First-principles data

* lead metagermanate (space group #221): vdW-DF3-opt2 volume 11.6 Å³/atom [lab value: PbGeO3 (R-3): volume 17.08 Å³/atom (293 K, diffraction)]
* FeTiP (space group #189): PBEsol volume 12.0 Å³/atom
* NaTmS2O8 (space group P21/m): PBEsol volume 12.8 Å³/atom
* Nb2Ta2As3P5 (space group #1): HISS volume 16.4 Å³/atom
* In4Bi3SbS8 (space group R-3m): MACE-MPA-0 (machine-learned potential) volume 25.9 Å³/atom
* CuTi5HfTe2 (space group #38): PBEsol volume 17.7 Å³/atom
* RhZrAs (space group #62): r2SCAN volume 16.5 Å³/atom
* Ru4Fe2Ti3Si3 (space group #44): r2SCAN volume 12.6 Å³/atom
* GaAlSb2 (space group Cm): LDA volume 28.5 Å³/atom
* Cu4Ag3 (space group #8): EAM (force field) volume 14.2 Å³/atom
* In8AgCu3Au2 (space group #1): r2SCAN volume 20.7 Å³/atom
* AuRhMg2 (space group #225): r²SCAN+SOC volume 15.7 Å³/atom
* Sn5As4P (space group #139): MACE-MPA-0 (machine-learned potential) volume 23.4 Å³/atom
* TaAlS4 (space group #10): rev-vdW-DF2 volume 20.2 Å³/atom
* Ga4ZnLiCo6 (space group #139): r²SCAN+rVV10 volume 11.2 Å³/atom
* CuAuGe4P4 (space group #13): r2SCAN volume 18.7 Å³/atom
* CdAgCuGeSe2Te2 (space group #1): HSE06 volume 27.6 Å³/atom
* AlYSi2 (space group #164): r2SCAN volume 19.6 Å³/atom
* InAl3Mg2Te8 (space group #6): PET-OMAD-S (machine-learned potential) volume 32.3 Å³/atom
* In2CoZr3Hf3 (space group #189): r2SCAN volume 21.1 Å³/atom
* Ga2Mg2S5 (space group #164): PET-OMAD-S+D3(BJ) (machine-learned potential) volume 19.0 Å³/atom
* half-Heusler NiTmSb: PBEsol volume 20.4 Å³/atom [lab value: volume 20.26 Å³/atom (diffraction)]
* Cu2CdSnS4 (space group C2): PBEsol volume 20.8 Å³/atom
* Sr4S3 (space group #166): PET-MAD-S 1.6 (machine-learned potential) volume 31.8 Å³/atom
* Ni2MoSi3 (space group #160): PBEsol volume 13.5 Å³/atom
* PtFeTi2Sb2 (space group #122): r2SCAN volume 18.3 Å³/atom
* Ni5Pd2Co2 (space group #12): HSE06 (remark: doubtful: it relaxed to a cell whose proportions differ from the given one's by over 8%) volume 12.7 Å³/atom
* ZrSeTe (space group #8): r²SCAN+D3(BJ) volume 28.5 Å³/atom
* CuWTa2 (space group #123): PET-OMat-S (machine-learned potential) volume 16.2 Å³/atom
* Al3PdCaSr2Ge2 (space group #38): LDA volume 21.0 Å³/atom
* HgCu2GeS3Se (space group #8): HSE06 volume 21.0 Å³/atom
* Cu2PtPdO4 (space group #10): PBEsol volume 11.0 Å³/atom